When the (0001) Ir₃ScSi₇ surface (#167) (a half layer of Sc termination above 3 Si) is calculated with r²SCAN, the work function is 4.46 eV.
We ran r²SCAN on the (101) Ge₂LaMgPd surface (#119) (Mg termination above Ge) and found that its work function is 3.54 eV.
We ran r²SCAN on the (010) surface of RuB2 (Pmmn) (ending in B over B) and found that its work function is 4.69 eV.
When the (103) Ge₂Ru₂Sr surface (#139) (Ru termination above Ge) is calculated with r²SCAN, the work function is 4.03 eV.
We ran r²SCAN on the (100) antiperovskite Fe₃NRh surface (#221) (Fe₂N termination above FeRh) and found that its work function is 4.14 eV.
When the (101̄1) CNb₂Sn MAX phase surface (Nb termination above C) is calculated with r²SCAN, the work function is 3.57 eV.
We ran r²SCAN on the (011̄2) C₄NbZr₃ surface (#166) (a half layer of Zr termination above 2 C) and found that its work function is 2.41 eV.
We ran r²SCAN on the (111) body-centered cubic Al surface (Al termination above Al) and found that its work function is 4.20 eV. Measurements on Al (Fm-3m) find a work function of 4.26 eV ((111) face).
We ran r²SCAN on the (101̄0) CuSiYb surface (#194) (a half layer of CuSi termination above a half layer of CuSi and 2 Yb) and found that its work function is 4.03 eV.
When the (100) MnNb₆Rh surface (#200) (a half layer of Nb termination above Nb₂Mn) is calculated with r²SCAN, the work function is 3.98 eV.
When the (100) Al₂PdRu surface (#123) (a half layer of Al termination above RuPd) is calculated with r²SCAN, the work function is 4.21 eV.
We ran r²SCAN on the (211) Au surface (#229) (a half layer of Au termination above Au) and found that its work function is 5.08 eV. Measurements on Au (phase not stated) find a work function of 5.1 eV (typical value, very clean surface).